First-principles data

Formula	Space group	Method	Remark	Formation energy from the elements [eV/atom]	measured
monoclinic Fe10 Si1	C2/m	DFT-r2SCAN	-	-0.1	-
tetragonal Ga1 I5 Rb4	I4	DFT (LDA)	doubtful: it includes the strain energy of another functional's geometry	-1.6	-
NaO3Cl	P213	DFT-r2SCAN	-	-0.7	formation enthalpy = -365.8 kJ/mol (298 K)
rhombohedral vanadium ditelluride	R3m	SevenNet-0 (machine-learned potential)	doubtful: it includes the strain energy of another functional's geometry	-0.3	-
rhombohedral C3 Mo2 Zr2	R3m	DFT-HSE06	doubtful: it includes the strain energy of another functional's geometry	-0.4	-
monoclinic Cr2 Mo1 W1 Zr2	C2/m	TM	-	0.0	-
CaZn4Si3	P4/mmm	DFT-HSE06	-	-0.1	-
orthorhombic Co3 Ni1 Si4 Yb2	C222	DFT-PBEsol	-	-0.8	-
triclinic Hf2 Nb2 S3 Se1 Te4	P1	vdW-DF3-opt1	doubtful: it includes the strain energy of another functional's geometry	-1.0	-
orthorhombic Cu3 S4 Sb1	Pmn21	PET-OMAD-S (machine-learned potential)	-	-0.3	Cu3 S4 Sb1 (I-42m): formation enthalpy = -248 kJ/mol (powder, 298 K, EMF)
triclinic Mg4 Pb4 S1 Se4 Te3	P1	DFT-r2SCAN	-	-0.9	-
tetragonal Fe2 Pt3 V1	P4/mmm	DFT-HSE06	doubtful: it includes the strain energy of another functional's geometry	-0.6	-
Hf2NbGe2	P4/mbm	PET-OMat-S (machine-learned potential)	-	-0.7	-
NiGaSi2O6	R3	vdW-DF2	-	-2.0	-
tetragonal Au5 Mg1 Sr1	I-4m2	mBEEF	doubtful: it includes the strain energy of another functional's geometry	-0.6	-
monoclinic Ag1 I1 In2 Te3	Cm	AM05	doubtful: it includes the strain energy of another functional's geometry	-0.3	-
monoclinic Au1 La2 Ni3 Pd3	Cm	WC	doubtful: it includes the strain energy of another functional's geometry	-0.5	-
K2Ag2GeS4	Fddd	r2SCAN+D3(BJ)+SOC	doubtful: it includes the strain energy of another functional's geometry	-0.8	-
orthorhombic Pt2 W1	Cmcm	WC	doubtful: it includes the strain energy of another functional's geometry	-0.4	-
tetragonal Fe4 Si2 Y1	P42/mnm	DFT-PBEsol	-	-0.5	-
orthorhombic Ga2 Zr1	Cmmm	DFT-r2SCAN	-	-0.6	-
Y3ScAl2N6	C2/m	DFT-HSE06	-	-1.5	-
monoclinic Pb1 Sn1 Ta4 Ti2	C2	DFT-PBEsol	-	0.0	-
Ba2SiTe4	Ama2	DFT-r2SCAN	-	-1.3	-
hexagonal Bi1 Hf6 Hg1 Pb1	P-6	DFT (LDA)	doubtful: it includes the strain energy of another functional's geometry	-0.1	-
rhombohedral Hf1 N4 Ti2 Zr1	R-3m	DFT-HSE06	doubtful: it includes the strain energy of another functional's geometry	-1.8	-
triclinic Cd2 Cu4 S3 Si2 Te5	P1	DFT (LDA)	doubtful: it includes the strain energy of another functional's geometry	-0.2	-
Al6SO2Se6	Imm2	DFT-r2SCAN	-	-1.5	-
monoclinic Br2 I4 K2 Nb1	C2/m	PET-OMAD-S (machine-learned potential)	-	-1.2	-
monoclinic Cu3 In2 O6 Sc1	C2/m	MACE-MPA-0 (machine-learned potential)	-	-1.7	-
tetragonal Au1 Pt3 Zn4	P4/mmm	WC	doubtful: it includes the strain energy of another functional's geometry	-0.5	-
tetragonal Al3 Ba2 Ga12 In1 Sr2	I4mm	PET-OMat-S (machine-learned potential)	-	-0.4	-